First-principles data

When Ag3InZn (P-1, no. 2) is calculated with r2SCAN, for the best-conducting or the mean polarisation, the lowest plasmon excitation energy (polarization-averaged or polarized along the best-conducting direction) is 9.69 eV.
When orthorhombic dicadmium stannate is calculated with r2SCANh, the calculated smallest direct band-gap energy Eg,dir is 2.00 eV, the density ρ is 7.70 g/cm^3 and the E_compound − E_competing phases is -15 meV atom⁻¹.
When BaMgO2 (P3121) is calculated with an optimally tuned hybrid (PBE-based, with a spin-orbit correction), the calculated difference between the minimum direct gap and the fundamental gap with the optimally tuned hybrid functional is 0.11 eV.
When a Ru2Ta(0 1 3) slab (Pnma, no. 62) is calculated with r2SCAN, the surface energy σ is 2.72 J/m².
We ran r2SCAN on SbSc3Se2 (P-3m1, no. 164) and found that its volume per atom is 22.0 Å^3/atom.
When scandium zirconate (Sc4Zr3O12) (P-1, no. 2) is calculated with HSE06, the HSE06 lattice thermal conductivity in the a direction at 300 K from the phonon BTE is 3.24 W/m-K, the κ_lat along the b axis at 300 K from the phonon Boltzmann equation in HSE06 is 3.52 W/m-K, the lattice thermal cond. κ_latt ∥ c (T = 300 K, HSE06, Boltzmann eq.) is 3.35 W/m-K, the cutoff MFP giving half of the total lattice thermal conductivity at 300 K by the BTE with the HSE06 hybrid functional is 39.4 nm, the isotropic average of κl at 300 K in the absence of isotopic disorder (HSE06 Boltzmann transport calculation) is 3.45 W/m-K and the 4-phonon scattering normalised by total scattering for heat-transporting modes at 300 K (phonon Boltzmann equation, HSE06 hybrid DFT) is 14.5 %.
We ran DD-r2SCANH on Ruddlesden-Popper Ca3O7Ti2 and found that its calculated band-gap energy is 4.71 eV. As measured, it has a band gap of 3.94 eV (single crystal, 300 K, optical absorption).
When Fe3Si2O8 (P21/c) is calculated with Boltzmann equation in r2SCAN, the relative coherence contribution to the lattice thermal conductivity at 300 K (BTE, r2SCAN) is 7.90 % and the mean relative phonon linewidth at 300 K (r2SCAN) is 2.2 %.
We ran r2SCAN+rVV10 on the (100) surface of Hg2BeTe3 (Cmc21) and found that its surface energy σ is 0.25 J/m².
We ran r2SCAN on NbMn2Ni9 (P4/mmm) and found that its density ρ is 8.78 g/cm^3, its E_compound − E_competing phases is 15 meV atom⁻¹, its cohesive energy per atom is 4.76 eV/atom and its density of states at the Fermi level is 0.51 per eV per atom.
When MoSi2-type Ti2Zn (I4/mmm) is calculated with r2SCAN, the rigidity modulus is 60 GPa and the Young modulus is 154 GPa.
When CuRh3 (R-3m, no. 166) is calculated with r2SCAN, the density ρ is 11.64 g/cm^3, the E_compound − E_competing phases is 33 meV atom⁻¹, the cohesive energy per atom is 5.02 eV/atom and the density of states at the Fermi level is 1.08 per eV per atom.